Compound; Space group; Case; Functional; Remark; Result; measured
orthorhombic ordered In₀.₇₅Ga₀.₂₅P; Amm2; neutral P-on-Ga antisite (PGa), 32 atoms per supercell; HSE06@PBE; -; "computed largest energy gap near the Fermi level 0.602 eV; computed ε(lowest unoccupied) − ε(highest occupied) 0.602 eV"; In0.75Ga0.25P (P63mc): band gap 1.6 eV (nanostructure, 10 K, photoluminescence assigned to band-to-band emission)
hexagonal boron nitride (BN); P6̄m2; neutral missing B atom (VB) (site 2 of 2), B-rich limit, 36-atom supercell; rev-vdW-DF2; -; energy of formation 10.0 eV; -
Mg2SiO4; P-3m1; F substituting for O (site 1 of 2), 1 in 24; r2SCAN+D4; -; energy of substitution 3.1 eV; -
monoclinic GeSiC (010); C2/m; 3.4-Å-thick slab; PBE; -; "average nearest-neighbour interatomic distance 1.841 Å; film thickness t from the outermost nuclear positions 3.362 Å; shortest interatomic distance d_min 1.273 Å"; -
rock-salt ZnO; Fm-3m; (110) surface, 6.1 Å film; PBE; -; ionisation energy 5.3 eV; ZnO (P63mc): ionisation energy 7.82 eV (photoemission threshold)
monoclinic ordered NiGe₀.₅Si₀.₅ (100); P2₁; 13.7-Å-thick slab; PBE; -; average DOS within approximately ±0.2 eV of the Fermi level 0.403 states/eV per atom; -
rhombohedral Sn₂Si₃C₄Ge (112̄0); R3m; 5.1-Å-thick slab; PBEsol; -; "average nearest-neighbour interatomic distance 1.966 Å; film thickness t from the outermost nuclear positions 4.785 Å; shortest interatomic distance d_min 1.599 Å"; -
TiTa2VO8; P2/m; -; PBE; -; formation energy -2.8 eV per atom; -
orthorhombic TaMo (100); Cmmm; 8.1-Å-thick slab; r2SCAN; -; specific surface energy 3.4 J m-2; -
rhombohedral CuAl₂S₄; R3m; ultrathin sheet, 2-layer slab; PBE+D3(BJ); doubtful; work function 6.6 eV; -
orthorhombic ordered Ge₀.₅Si₀.₅O₂; C222₁; Ge-site Al (AlGe), 1 in every 4 substituted; PBEsol; -; "unit-cell parameter a 7.193 Å; b 7.204 Å; lattice constant c 7.016 Å; avg. dopant–NN distance (4 neighbors) 1.744 Å; volume change per atom 3.513 %"; -
magnesium oxide (MgO); -; (001) surface, 10.5-Å-thick slab; WC; -; ionisation energy 5.2 eV; MgO (Fm-3m): ionisation energy 9.1 eV (UPS)
trigonal CrMoCN (112̄0); P3m1; 5.6-Å-thick slab; vdW-DF-cx; doubtful; work function 4.2 eV; -
monoclinic Mo₂WSe₃Te₃; Cm; -; PBE+D3(BJ); -; formation energy -0.4 eV per atom; -
Ca₃Hg₂; -; (100) thin film, thickness ≈ 8 Å; PBEsol; -; work function 3.1 eV; -
wurtzite zinc sulfide (101̄0); P6₃mc; 13.3-Å-thick slab; WC; -; ionisation energy 6.1 eV; ZnS (phase not stated): ionisation energy 7.5 eV (photothreshold)
tetragonal Li₂CuS₂; P4̄m2; neutral Cu-on-Li antisite (CuLi) (site 1 of 2), -1.5% biaxial strain in the (001) plane of the ordered structure, 30-atom supercell, referenced to the pure elements; PBE; -; energy of formation 1.6 eV; -
wurtzite mercury telluride (101̄0); P6₃mc; 15.9-Å-thick slab; r2SCAN; -; ionisation energy 5.1 eV; HgTe (F-43m): ionisation energy 5.5 eV (photoelectric threshold)
hexagonal Sr₃CrN₃; P6₃/m; -; PBE; -; formation energy -0.8 eV per atom; -
monoclinic nickel diphosphide (001); C2/c; 9.7-Å-thick slab; PBE; doubtful; computed bandgap energy 0.0 eV; bulk NiP2 (monoclinic, C2/c): band gap 0.5 eV (polycrystal, thermal gap extrapolated to 0 K, resistivity vs temperature)
ordered GeS₀.₅Se₀.₅; -; neutral missing Ge atom (VGe) (next to 2 S and 1 Se) in a sheet, 32 atoms per supercell; PBEsol; -; work function 5.1 eV; -
rhombohedral cadmium metasilicate (CdSiO₃); R32; -; PBE; -; "computed largest energy gap near the Fermi level 1.577 eV; computed ε(lowest unoccupied) − ε(highest occupied) 1.577 eV"; CdSiO3 (P21/c): band gap 5.1 eV (powder, 10 K, synchrotron UV-VUV luminescence excitation edge)
alpha-lead fluoride (010); -; 7.7-Å-thick slab; PBE; -; computed bandgap energy 4.4 eV; bulk PbF2 (Fm-3m): band gap 5.84 eV (298 K, reflectance)
skippenite (Bi2Se2Te); R-3m; sheet, 3 layers; PBE+D3(BJ); -; electron affinity 4.8 eV; -